Simulation summary

DD-r2SCANH with spin-orbit coupling predicts that CdSiP2 (space group I-42d, no. 122) has a minimum direct energy gap less the fundamental gap with the dielectric-dependent hybrid DD-r²SCANH of 0.00 eV.
DFT-HSE06 gives CuRhO2 (space group P63/mmc, no. 194) a calculated electronic band gap of 2.25 eV. In experiments on CuRhO2 (R-3m), the optical gap is 1.9 eV (roughly, at an unstated temperature, by diffuse reflectance, on a powder).
r2SCAN+rVV10 predicts that KCu2Se2 (space group C2/m) has a volume per atom of 23.6 A^3/atom. In the lab, KCu2Se2 (Fmmm) shows a volume of 21.91 Å³/atom (diffraction).
DFT-r2SCAN gives Tl2ReNCl4 (space group P4mm, no. 99) a ΔHf of -0.86 eV/atom.
r2SCAN with independent particles and HSE06's gap, at long wavelengths gives RbBr2F (space group P4/mmm, no. 123) a static birefringence Δn (IPA) of 0.795 and a zero-frequency IPA refractive index n(0) of 1.83.
rev-vdW-DF2 predicts that Ba3GeSeS4 (space group R3m, no. 160) has a formation energy with respect to competing phases of 27 meV atom⁻¹.
DFT-PBE predicts that CsTlPo4 (space group P4/mmm) has a D_calc of 7.17 g/cm3, an atomisation energy per atom of 2.38 eV/atom and a DOS at EF of 0.42 per eV per atom.
DFT-PBEsol predicts that AcB6 (space group Pm-3m, no. 221) has a ΔHf of -0.55 eV/atom.
r2SCAN+rVV10 with independent particles and HSE06's gap, at long wavelengths gives SbO2 (space group Pnna, no. 52) a static birefringence Δn (IPA) of 0.102 and a zero-frequency IPA refractive index n(0) of 2.14. Experiment gives SbO2 (cervantite, Pna21) a refractive index of 2 (at 589 nm).
DFT-r2SCAN predicts that Ga2Si4O11 (space group P-1, no. 2) has a ΔHf of -2.67 eV/atom.
GW (G0W0@r2SCAN) predicts that MgCd3Se4 (space group I-42m, no. 121) (start: r²SCAN) has a calculated electronic band gap of 2.33 eV.
DFT-r2SCAN predicts that Sc8O11 (space group P-1, no. 2) has a D_calc of 3.74 g/cm3, a formation energy with respect to competing phases of 26 meV atom⁻¹ and an atomisation energy per atom of 7.04 eV/atom.